Calculated properties

## strontium tin oxide (Sr3Sn2O7) (space group Cmcm, no. 63), gold-for-tin substitution (AuSn), 1 in 4
HSE06 results
remark: doubtful
net μ_spin per cell: 0.500 μB
maximum local spin moment: 0.236 μB

## Ba4GeBr4 (space group C2/m, no. 12)
HISS+SOC results
computed band gap: 0.98 eV

## CsCl-type CoSi
AM05 results
electronic DOS in a window of about ±0.4 eV centered on the Fermi energy: 0.773 states/eV per atom
degree of spin polarisation around E_F: -20.95 %
maximum local spin moment: 0.342 μB

## Fe3Co3Pt intermetallic (space group I4mm, no. 107)
r²SCAN results
average volume per atom: 12.1 Å3/atom

## akimotoite (MgSiO3) (space group R-3), Hf substituting for Mg, 1 in 14
WC results
net μ_spin per cell: 2 μB

## AuRbSeS2(010) (space group C2/c, no. 15), 12.4 Å film
r²SCAN results
surface energy σ: 0.10 J m-2

## RhSn4 intermetallic (space group P4/nbm, no. 125)
PET-OMat-S (machine-learned potential) results
elastic modulus C44: 29.15 GPa
ν (Hill average): 0.295
polycrystalline longitudinal sound velocity: 3.328 km/s
transverse wave speed c_T in a polycrystalline solid: 1.794 km/s
Debye temperature from elastic constants: 206.4 K
measured: RhSn4 (P3121): Debye temperature 270 K (single crystal, calorimetric, low-temperature specific heat)

## Co2Al5 intermetallic (space group P6_3/mmc, no. 194)
PBEsol+SOC results
electronic DOS in a window of about ±0.4 eV centered on the Fermi energy: 0.286 states/eV per atom

## iron silver sulfide (Fe2AgS3) (space group P2_1/c, no. 14), (010) face, 9.2 Å film
GGA-PBEsol results
remark: doubtful
avg. NN distance r_NN: 2.179 Å
geometric slab thickness excluding atomic radii: 9.383 Å
minimum interatomic distance: 2.083 Å

## Sc4Zr5 intermetallic (space group I4/mmm, no. 139), (110) face, 13.5 Å film
PET-OMAD-S (machine-learned potential) results
surface energy σ: 1.09 J m-2

## iron cobalt silicide (FeCoSi) (space group P-62m, no. 189), (10-10) face, 20.3 Å film
HSE06 results
computed band gap: 0.00 eV

## FePd4Co2Pt2 intermetallic (space group C2/m, no. 12)
optB86b-vdW results
electronic DOS in a window of about ±0.4 eV centered on the Fermi energy: 1.109 states/eV per atom
degree of spin polarisation around E_F: -51.22 %
maximum local spin moment: 3.019 μB